Simulation summary

Q: What does DFT-PBE give for tin oxide (SnO) (F-43m, No. 216) (remark: doubtful: it includes the strain energy of another functional's geometry)?
A: The formation energy is -0.8 eV/atom.
In experiments on SnO (romarchite, P4/nmm), the formation enthalpy is -280.71 kJ/mol.

Task: estimate the PET-OMAD-S (machine-learned potential) result for platinum cobalt silicide (PtCoSi4) (R-3m, No. 166) (external pressure of 10 GPa).
Answer: volume 13 Å³/atom

Q: What does DFT-PBEsol give for Zn4OSe3 (R3m, No. 160)?
A: The density is 5.461 g/cm³, the mean distance to the nearest neighbour is 2.259 Å, the lattice constant a is 3.819 Å, the lattice constant c is 37.16 Å and the mean distance from the O site to its 4 nearest neighbours is 2.167 Å.

Task: estimate the DFT-PBE result for molybdenum iron aluminum carbide (Mo3Fe3Al2C2) (P-4m2, No. 115) (external pressure of 2 GPa).
Answer: density of states within about 0.2 eV of the Fermi level 0.808 states/eV per atom, spin polarisation near the Fermi level -19.68 % and largest spin moment on one atom 1.686 μB

Q: What does DFT-r2SCAN give for NiFe (P4/nmm) (-2% biaxial strain in the (110) plane)?
A: The density of states within about 0.2 eV of the Fermi level is 0.872 states/eV per atom, the mean Fermi velocity is 3.221 10⁵ m/s, the spin polarisation near the Fermi level is -67.28 % and the largest spin moment on one atom is 2.838 μB.
Measurements on unstrained Fe0.5Ni0.5 (alloy, Fm-3m) find an ordered moment of 2.6 μB (for Fe, neutron diffraction and magnetometry).

Q: What does Stillinger-Weber (force field) give for cadmium zinc selenide (Cd2ZnSe3) (I-4m2, No. 119)?
A: The volume is 26 Å³/atom.

Task: estimate the DFT-PBE result for KBa4Sb3O (I4/mcm, No. 140) ([001] axis strained uniaxially by +2%).
Answer: lattice constant a 8.910 Å, lattice constant c 17.17 Å, density 4.724 g/cm³, mean distance to the nearest neighbour 2.896 Å and mean transverse strain -0.508 %
Measurements on unstrained KBa4Sb3O (I4/mcm) find a = 8.824, c = 16.594 Å.

Task: estimate the SevenNet-l3i5 (machine-learned potential) result for ordered BaTi0.5Zr0.5O3 (P4/mmm, No. 123).
Answer: shear modulus (Hill average) 93.08 GPa, Young's modulus (Hill average) 232.5 GPa, elastic constant C11 282.1 GPa, elastic constant C12 90.41 GPa, elastic constant C13 89.15 GPa and elastic constant C33 286.2 GPa